Compound; Space group; Functional; Remark; Result; expt.
Al5As3Se3; Pmm2; HSE; -; calculated smallest valence-to-conduction band separation at the same k-point 2.07 eV; -
B6As; R-3m; HSE; -; "calculated smallest valence-to-conduction band separation at the same k-point 3.58 eV; calculated SOC-corrected band gap 3.40 eV"; "band gap 3.47 eV (0 K, photoluminescence at 8-294 K); B6As (R-3m): smallest direct gap 3.46 eV (film, room-temperature spectroscopic ellipsometry)"
NiAsO3; P1; HSE; -; calculated smallest valence-to-conduction band separation at the same k-point 4.40 eV; -
Rb2SiS3; C2/m; HSE; -; "calculated smallest valence-to-conduction band separation at the same k-point 3.99 eV; calculated SOC-corrected band gap 3.91 eV"; -
SrAlBO3F2; P-62c; HSE; -; calculated smallest valence-to-conduction band separation at the same k-point 8.30 eV; -
Ba3Sb2O6; P-1; HSE; -; calculated smallest valence-to-conduction band separation at the same k-point 3.81 eV; -
CrZnLa3S7; P63; HSE; -; calculated smallest valence-to-conduction band separation at the same k-point 2.03 eV; -
ScBi3O6; R-3; HSE; -; calculated smallest valence-to-conduction band separation at the same k-point 3.62 eV; -
Ba4In2Te2S5; P4/mbm; HSEsol; -; "calculated smallest valence-to-conduction band separation at the same k-point 2.94 eV; calculated SOC-corrected band gap 2.74 eV; ρ_calc 5.25 g cm⁻³; E_compound − E_competing phases -17 meV/atom"; -
ordered Ga0.5Al1.5O3; P-1; HSE; -; calculated smallest valence-to-conduction band separation at the same k-point 5.94 eV; Ga0.5Al1.5O3 (alloy, R-3c): band gap 7.88 eV (film, XPS energy-loss onset)
wurtzite-derived MoZn3N4; -; r2SCAN+rVV10; -; calculated smallest valence-to-conduction band separation at the same k-point 2.71 eV; -
Zn2OSe; I-42d; HSE; -; "calculated smallest valence-to-conduction band separation at the same k-point 1.76 eV; ρ_calc 5.63 g cm⁻³; E_compound − E_competing phases 110 meV/atom"; -
zinc germanate (Zn2GeO4); Imma; r2SCAN+U; -; "calculated smallest valence-to-conduction band separation at the same k-point 2.03 eV; calculated SOC-corrected band gap 1.89 eV"; Zn2GeO4 (R-3): band gap 4.68 eV
α-Cu3V2O8; P-1; r2SCAN+U; -; calculated smallest valence-to-conduction band separation at the same k-point 1.83 eV; -
galaxite (manganese aluminate); -; HSE; -; calculated smallest valence-to-conduction band separation at the same k-point 4.59 eV; -
hexagonal zinc selenide; -; r²SCAN; -; calculated smallest valence-to-conduction band separation at the same k-point 1.92 eV; band gap 2.83 eV (wurtzite)
sodium hexahydroxogermanate (Na2Ge(OH)6); R-3; HSE; -; "calculated smallest valence-to-conduction band separation at the same k-point 6.27 eV; calculated SOC-corrected band gap 6.26 eV"; -
monocalcium aluminate (CaAl2O4); P21/m; HSE; -; calculated smallest valence-to-conduction band separation at the same k-point 6.95 eV; -
Y2PbTe4; C2/m; HSE; -; calculated smallest valence-to-conduction band separation at the same k-point 1.65 eV; -
PtMg2O4; P4322; HSE; -; "calculated smallest valence-to-conduction band separation at the same k-point 3.74 eV; calculated SOC-corrected band gap 3.70 eV"; -
FeAg2I4; I-42m; r2SCANh; -; "calculated smallest valence-to-conduction band separation at the same k-point 2.20 eV; ρ_calc 4.93 g cm⁻³; E_compound − E_competing phases 3 meV/atom"; -
CeSr3S7; Imm2; HSE; -; calculated smallest valence-to-conduction band separation at the same k-point 2.04 eV; -
BOYS (Sr3Y(BO3)3); R-3; HSE; -; "calculated smallest valence-to-conduction band separation at the same k-point 6.27 eV; calculated SOC-corrected band gap 6.26 eV; ρ_calc 4.16 g cm⁻³; E_compound − E_competing phases 9 meV/atom"; -
zinc-blende GaP; F-43m; B3LYP; -; "calculated smallest valence-to-conduction band separation at the same k-point 2.58 eV; calculated SOC-corrected band gap 2.54 eV; ρ_calc 3.95 g cm⁻³; E_compound − E_competing phases -519 meV/atom"; smallest direct gap 2.88 eV, band gap 2.25 eV (zincblende, indirect), density 4.138 g/cm³ (cubic, 300 K)
InPrSr2Se5; Cmc21; HSE; 4f levels left out; calculated smallest valence-to-conduction band separation at the same k-point 2.12 eV; -
BeCd3Te4; I-42m; HSEsol; -; "calculated smallest valence-to-conduction band separation at the same k-point 2.03 eV; calculated SOC-corrected band gap 1.73 eV; ρ_calc 5.85 g cm⁻³; E_compound − E_competing phases 18 meV/atom"; -
SbB3O6; C2; r2SCANh; -; "calculated smallest valence-to-conduction band separation at the same k-point 5.78 eV; calculated SOC-corrected band gap 5.23 eV; ρ_calc 3.78 g cm⁻³; E_compound − E_competing phases -26 meV/atom"; -
TlGaSi2O6; I41/a; HSE; -; "calculated smallest valence-to-conduction band separation at the same k-point 5.83 eV; calculated SOC-corrected band gap 5.55 eV"; -
tetragonal zircon bismuth vanadate; I41/amd; r²SCAN; -; calculated smallest valence-to-conduction band separation at the same k-point 2.87 eV; -
ZnBe2Te3; Cc; HSE; -; "calculated smallest valence-to-conduction band separation at the same k-point 3.11 eV; ρ_calc 5.29 g cm⁻³; E_compound − E_competing phases 14 meV/atom"; -
MgAg2SiSe4; I-4; HSE; -; calculated smallest valence-to-conduction band separation at the same k-point 2.25 eV; -
ilmenite-type LiNbO3; R-3; HSE; -; "calculated smallest valence-to-conduction band separation at the same k-point 5.50 eV; calculated SOC-corrected band gap 5.50 eV"; LiNbO3 (R3c): smallest direct gap 3.9 eV (single crystal, 298 K, direct transition), band gap 4.09 eV (UV absorption edge)